## rock salt BaS
DFT (PBE) results
one-third of the trace of the high-frequency dielectric tensor: 4.808
directionally averaged long-wavelength refractive index: 2.193
refractive index difference n_e − n_o: 0.000
measured: electronic permittivity = 4.5 (rock-salt), refractive index = 2.075 (extrapolated to infinite wavelength)

## InAl2N3 (Cmc2_1, orthorhombic), substitutional cadmium on the indium site, 1 in 6
DFT (PBE) results
net μ_spin per cell: 0.999 μ_B
largest local magnetic moment (spin contribution): 0.240 μ_B

## ZrGeO4 (Cmmm, orthorhombic), (100) surface plane, 13.1 Å film
HSE06@PBE results
electron affinity χ: 6.19 eV

## HgS (P6_3mc, hexagonal)
DFT (PBEsol) results
mean atomic volume: 25.5 Å³/atom
measured: HgS (F-43m): volume = 25.05 Å³/atom (diffraction)